1. Lu2AsBi (R-3m), on the lattice of La2AsBi: HSE06 (remark: without LO-TO splitting) maximum zone-center phonon frequency (no LO-TO splitting) 116 1/cm
2. tetragonal Ga6PdY (P4/mmm): PBEsol (remark: doubtful) density of states within about 0.2 eV of the Fermi energy 0.270 states/eV per atom
3. orthorhombic Ga3In2P2As3 (Imm2), (001) in-plane biaxial strain of -2%: r2SCAN lowest ω_opt(Γ) (< 0 if imaginary) 50.04 1/cm
4. trigonal Ga2Au2ScSr (P-3m1): HISS lowest ω_opt(Γ) (< 0 if imaginary) 63.55 1/cm
5. cubic CdNiRhSc (F-43m): HSEsol density of states within about 0.2 eV of the Fermi energy 0.469 states/eV per atom, mean Fermi velocity ⟨vF⟩ 3.996 10⁵ m/s
6. GeTe (P3m1): LDA lowest ω_opt(Γ) (< 0 if imaginary) 159.6 1/cm
7. Sr2MnSnO6 (I4/m), +2.4% biaxial strain in the (001) plane, other dimensions held: PET-OMat-S (machine-learned potential) total energy per atom referenced to zero strain 13.64 meV per atom, average in-plane normal stress (+ tensile, − compressive) 6.757 GPa
8. trigonal Pb2Cu2ScCa (P-3m1): r2SCAN V/N 22.2 Å^3/atom
9. orthorhombic IrCa2O3 (Immm): HSE06 formation enthalpy -2.04 eV/atom
10. tetragonal LiAg2SbTe4 (I-42m): r2SCAN+SOC formation enthalpy -0.24 eV/atom
11. monoclinic Sn5Ge4Pb3 (Cm): HSE06 density of states within about 0.4 eV of the Fermi energy 0.101 states/eV per atom
12. tetragonal In5RhLa (P4/mmm): LDA calculated energy band gap 0.00 eV [lab value: band gap 0 eV (a metal, no gap)]
13. rhombohedral Mg4Hg3Se7 (R3): HSE06 formation enthalpy -0.94 eV/atom
14. tetragonal Tl2HgCl2 (I4/mmm): PBEsol (remark: without LO-TO splitting) maximum zone-center phonon frequency (no LO-TO splitting) 147 1/cm
15. Cd7Sn3 (C2/m): PBEsol (remark: without LO-TO splitting) maximum zone-center phonon frequency (no LO-TO splitting) 117 1/cm
16. tetragonal Pt2RhSc (P4/mmm), -2% axial strain in the [100] direction: HSE06 lowest ω_opt(Γ) (< 0 if imaginary) 120.8 1/cm
17. HfSiO4 (P21/m): LDA V/N 10.3 Å^3/atom [lab value: HfSiO4 (I41/amd): volume 10.73 Å³/atom (diffraction)]
18. trigonal PdRh2Mg6 (P-3m1): HSE06 calculated energy band gap 0.00 eV
19. LuB2C2 (P4/mbm): MACE-MPA-0 (machine-learned potential) formation enthalpy -0.50 eV/atom
20. Na4Cu2PSb (Amm2): PET-OMat-S (machine-learned potential) bulk elastic modulus 29 GPa
21. tetragonal Tl2Zn5S8 (I-4m2): PET-OMat-S (machine-learned potential) (remark: without LO-TO splitting) maximum zone-center phonon frequency (no LO-TO splitting) 305 1/cm
22. Na2CuAs (Cmcm), +2% uniaxial strain along [001]: SevenNet-l3i5 (machine-learned potential) V/N 21.5 Å^3/atom
23. tetragonal NiRu2Y3 (P4/mmm), +2% equibiaxial strain in (110), other strain components zero: HSE06 density of states within about 0.2 eV of the Fermi energy 0.346 states/eV per atom, total energy per atom referenced to zero strain 11.45 meV per atom, average in-plane normal stress (+ tensile, − compressive) 4.464 GPa
24. scheelite-type strontium molybdate(VI), (100) in-plane biaxial strain of +1.5%: PBEsol total energy per atom referenced to zero strain 2.037 meV per atom, average in-plane normal stress (+ tensile, − compressive) 1.498 GPa
25. orthorhombic ZnAuCsTe2 (Cmme): HSE06 calculated lowest direct band-gap energy E_dir 2.736 eV
26. hexagonal Al2GaN3 (P63mc), (0001) in-plane biaxial strain of -0.5%: r2SCAN V/N 10.7 Å^3/atom
27. trigonal Ni2ScCaAs2 (P-3m1): HSE03+SOC calculated energy band gap 0.00 eV
28. hexagonal Zn2La2I (P-6m2): PBEsol elastic stiffness coefficient c33 70.61 GPa, elastic stiffness coefficient c44 35.51 GPa, intraband plasma frequency ωp (isotropic average) 2.949 eV, basal-plane Drude plasma energy ħω_p 2.681 eV, free-carrier plasma energy in the c direction 3.422 eV, ρ0λ averaged over transport directions 18.31 10⁻¹⁶ Ω m²
29. hexagonal diamond Si (P63/mmc), +1.5% shear strain between [1-100] and [0001]: PET-MAD-S 1.6 (machine-learned potential) total energy per atom referenced to zero strain 0.630 meV per atom, τ 0.682 GPa
30. Ba2Sc2Ag2SeS5 (Cm): PBEsol lowest ω_opt(Γ) (< 0 if imaginary) 14.06 1/cm
31. cubic InCuPtHf (F-43m): HSE06 calculated energy band gap 0.00 eV
32. cubic RuMoNbZr (F-43m): optB88-vdW density of states within about 0.2 eV of the Fermi energy 0.814 states/eV per atom, mean Fermi velocity ⟨vF⟩ 4.111 10⁵ m/s